Calculated properties

At the r2SCANh level, skutterudite CoSb3 shows a computed minimum direct band gap of 0.84 eV. In experiments on it, the band gap is 0.23 eV (skutterudite). According to HSE06+D3, Ba5In4Te4S7 in Imm2 has a length of lattice vector a of 4.337 angstrom, a length of lattice vector b of 38.445 angstrom and a c-axis length of 7.241 angstrom. Experiment gives it a = 4.376, b = 39.11, c = 7.345 Å (293 K, diffraction, on the paper's own axes). At the rVV10 level, cubic Gd2O3 shows a formation energy from the elements of -3.67 eV/atom. When it is measured, the formation enthalpy is -434 kcal/mol (298 K). According to G0W0@r2SCAN, plus r2SCAN's shift by spin-orbit coupling, xenotime YPO4 in I41/amd (single point on the r2SCAN geometry) has a computed bandgap energy of 9.25 eV. Experimentally, it has an optical gap of 8.55 eV (powder, 7 K, exciton peak in VUV luminescence excitation spectrum).